First-principles data

Crystal & Space group & Case & measured & Theory & Calculated Eg (direct) [eV] \\
\hline
monoclinic Sn3SSe5 & Cm, No. 8 & two-dimensional (2D) nanosheet, 1-layer slab & bulk Sn3SSe5 (alloy, P-3m1): optical gap 1.41 eV (300 K, piezoreflectance) & r²SCAN+rVV10 & 1.127 \\
sphalerite-type cadmium telluride(110) surface & - & 11.7 Å thick layer & bulk CdTe (sphalerite, F-43m): band gap 1.5 eV (at Γ) & LAK & 1.705 \\
monoclinic ordered Sn0.25Ge0.75S0.375Se0.625 & Pm, No. 6 & - & - & rSCAN & 1.006 \\
monoclinic ordered Hf0.5Zr0.5O2(001) surface & P21, No. 4 & 5.2 Å thick layer & - & PBE0@PBE & 5.308 \\
orthorhombic ZrSnS4 (zirconium tin sulfide) & Imma, No. 74 & (110) slab, 7.6 Å thick layer & - & HSE06@PBE & 1.927 \\
wurtzite magnesium telluride & - & - & band gap 3.49 eV (β, wurtzite, direct) & HSE06 hybrid DFT & 3.279 \\
rhombohedral ordered GaTe0.5Se0.5 & R3m, No. 160 & two-dimensional (2D) nanosheet, N = 2 layers & GaTe0.5Se0.5 (alloy, monoclinic, C2/m): band gap 1.8 eV (nanostructure, photoluminescence) & HSE06 hybrid DFT & 1.698 \\
B1 sodium bromide(110) surface & - & 16.7 Å thick layer & bulk NaBr (NaCl structure, Fm-3m): band gap 7.5 eV (approximate value) & r2SCAN meta-GGA & 4.494 \\